DFT results

| Crystal | Symmetry | System | measured | Theory | Remark | Result |
|---|---|---|---|---|---|---|
| AuGaSSe | - | free-standing 2D crystal, constrained to the InGaSSe lattice | - | PBE | doubtful | work function 5.24 eV |
| cubic titanium (Ti) | #229 | - | volume 17.68 Å³/atom (298 K, diffraction) | MEAM (force field) | - | mean atomic volume 17.4 Å³ per atom |
| InTe | R3m | on the lattice of InSe | - | PBE+D3(BJ) | without LO-TO splitting | highest Γ-point phonon frequency 237 1/cm |
| HfZrSi2Se8 | I-4m2 | - | - | PBEsol | - | harmonic mean of the directional hole effective masses 0.841 m_0 |
| In2GaAlS6 | P-6m2 | - | - | PBEsol | - | harmonic mean of the directional hole effective masses 0.795 m_0; VRH shear modulus G 30.09 GPa; Hill Young's modulus EH 80.52 GPa; elastic constant C11 117.0 GPa; elastic constant C12 82.71 GPa |
| hexagonal IrPtCu6 | #187 | - | - | PET-OMat-S (machine-learned potential) | - | mean atomic volume 12.7 Å³ per atom |
| trigonal VSnZrSe6 | #156 | - | - | PBE | - | calculated Eg 0.00 eV |
| tetragonal Zr2Al | #140 | (001) plane strained biaxially by +0.5% | - | r2SCAN | - | (001) out-of-plane strain -0.513 % |
| tetragonal Hf3ZrO8 | #121 | -3% uniaxial strain parallel to [001] | - | PBEsol | - | unit-cell parameter a 5.054 angstrom; c-axis lattice parameter 9.976 angstrom; calculated density 9.837 g/cm³; mean NN distance 2.072 angstrom; d_min(O–first shell) 2.069 angstrom; longest O–X distance (X = first-shell neighbor) 2.568 angstrom |
| trigonal Sc2AlN3 | #164 | - | - | PBE | - | mean atomic volume 10.5 Å³ per atom |
| rhombohedral nickelous oxide (NiO) | #166 | - | - | LDA (VWN) | - | magnetization M 0.00 μB per atom |
| paraelectric lithium metaniobate | #167 | - | LiNbO3 (rhombohedral, R3c): formation enthalpy -1342 kJ/mol (powder, 298 K, oxide melt solution calorimetry with thermochemical cycle) | PBE | - | formation energy from the elements -2.54 eV per atom |
| tetragonal CrFe4B2Si | #140 | P = 5 GPa | - | PBEsol | - | dilatation ΔV/V -2.139 % |
| cubic CsKSnCl6 | #216 | -2.4% uniaxial strain parallel to [001] | - | HSE06@PBE | - | calculated Eg 3.81 eV |
| orthorhombic MgHf2O5 | #63 | +1.5% uniaxial strain parallel to [001] | - | PBE | - | electron effective mass m* 0.48 m_0 |
| Sn3GeSSe7 | - | sheet | - | PBEsol | - | harmonic mean of the directional hole effective masses 0.341 m_0 |
| cubic zinc metatitanate (ZnTiO3) | #221 | - | - | PBEsol | - | mean atomic volume 11.0 Å³ per atom |
| alpha′-Ag3In | - | (110) plane strained biaxially by +1% | - | SevenNet-l3i5 (machine-learned potential) | - | frequency of the lowest Γ-point optical mode (negative values denote imaginary frequencies) 67.55 1/cm |
| delafossite AgTaN2 | R-3m | - | - | TPSS | - | electron effective mass m* 0.34 m_0 |
| rhombohedral Cs2Ni3HfF12 | #166 | - | - | PBE+U | - | mean atomic volume 17.0 Å³ per atom |
| LuY | P-6m2 | - | - | LDA | - | calculated density 7.771 g/cm³; mean NN distance 3.355 angstrom; unit-cell parameter a 3.481 angstrom; c-axis lattice parameter 5.372 angstrom; average distance from the Lu site to its 12 nearest neighbors 3.418 angstrom |
| Cd2Mg3Se2Te3 | Cm | - | - | SevenNet-l3i5 (machine-learned potential) | - | frequency of the lowest Γ-point optical mode (negative values denote imaginary frequencies) 33.22 1/cm |
| rhombohedral Ge3SiO8 | #148 | (0001) plane strained biaxially by +2.4% | - | rigid-ion Morse (force field) | - | mean atomic volume 8.9 Å³ per atom |
| monoclinic Rh2NiCu | #8 | - | - | LDA | - | mean atomic volume 12.0 Å³ per atom |
| hcp Y | P63/mmc | -1.5% uniaxial strain along [11-20] | unstrained Y (P63/mmc): volume 33.01 Å³/atom (diffraction) | LDA | - | mean atomic volume 29.9 Å³ per atom |
| rhombohedral HgZnSSe | #160 | biaxially strained by +2% in the (0001) plane, cell otherwise fixed | - | PET-OMAD-S (machine-learned potential) | - | ΔE vs. the undeformed cell 7.334 meV atom⁻¹; average in-plane normal stress (+ tensile, − compressive) 2.389 GPa |
| monoclinic CdZnW2O8 | #3 | (010) plane strained biaxially by -1.5% | - | PBEsol | - | electron effective mass m* 1.61 m_0 |
| rhombohedral BiSb3S2Te4 | #160 | (001) plane strained biaxially by +1.2% | - | PET-OMat-S+D3(BJ) (machine-learned potential) | - | ΔE vs. the undeformed cell 1.737 meV atom⁻¹; average in-plane normal stress (+ tensile, − compressive) 0.784 GPa |
| trigonal Pt2HgTe3 | #164 | - | - | PBEsol | - | D(E) averaged from about 0.4 eV below to about 0.4 eV above EF 0.254 states/eV per atom |
| CoCu2 | P-3m1 | - | - | PBEsol | - | unit-cell parameter a 2.476 angstrom; c-axis lattice parameter 6.210 angstrom; calculated density 9.366 g/cm³; mean NN distance 2.476 angstrom |
| monoclinic La4Y2O9 | #12 | biaxially strained by +3% in the (001) plane, cell otherwise fixed | - | PBE | - | mean NN distance 2.348 angstrom; d_min(La–first shell) 2.377 angstrom; longest La–X distance (X = first-shell neighbor) 2.830 angstrom |
| LaCuOSe | P4/nmm | -2.4% biaxial strain in the (001) plane | - | PBEsol | - | ΔE vs. the undeformed cell 10.54 meV atom⁻¹; average in-plane normal stress (+ tensile, − compressive) -4.048 GPa |